Calculated properties

| Compound | Space group | Case | Theory | Remark | Result | measured |
|---|---|---|---|---|---|---|
| NiAgCu2 | P2 | +4.5% biaxial strain in the (001) plane | PBEsol | - | longest Cu–neighbour distance in the first coordination sphere 2.824 Å; εzz (z normal to the (001) plane) -3.416 % | - |
| molysite (iron(III) chloride) | R-3, No. 148 | +2% [11-20] uniaxial strain | rVV10 | not the ground state | calculated energy gap 0.33 eV | - |
| selenium | P3121, No. 152 | +3% biaxial (0001) strain at constant perpendicular cell length | PBEsol+D3(BJ) | - | calculated Eg^dir 0.304 eV | unstrained Se (P3221): smallest direct gap = 1.95 eV (at an unstated temperature) |
| CdGe2SnO5 | P3m1 | on the lattice of ZnGe2SnO5 | HSE06 | - | calculated energy gap 0.00 eV | - |
| PtGe | P-3m1 | - | r²SCAN | - | enthalpy of formation -0.17 eV per atom | PtGe (Pnma): formation enthalpy = -90.79 kJ/mol, or -0.4705 eV/atom (direct synthesis calorimetry) |
| ScNiZn | Cmcm | - | PBEsol | - | elastic Debye temperature θD 398.6 K | - |
| Rb2Ca2Cl5Br | Cmmm | - | RPBE | - | average electron effective mass 0.43 m_0 | - |
| Pb2TiTaO6 | P4/mmm | +1% uniaxial strain along [100], other dimensions held | LDA | doubtful | net spin moment 0.00 Bohr magnetons per atom | - |
| Na2FeS2O8 | C2/c | - | r²SCAN | - | net spin moment 0.00 Bohr magnetons per atom | - |
| NiCoFe | Imm2, No. 44 | +1% [010] uniaxial strain | LDA | - | net spin moment 1.63 Bohr magnetons per atom | unstrained Fe0.333Co0.333Ni0.333 (alloy, Fm-3m): saturation moment per atom = 1.702 μB (5 K, SQUID magnetometry) |
| WHfO5 | I4mm, No. 107 | - | PBE | doubtful | directional harmonic mean hole mass ⟨1/mh*⟩⁻¹ 1.640 m_0 | - |
| Sn2GeSi3N8 | Pm | -3.6% uniaxial strain along [001] | PBE | doubtful | directional harmonic mean hole mass ⟨1/mh*⟩⁻¹ 1.670 m_0 | - |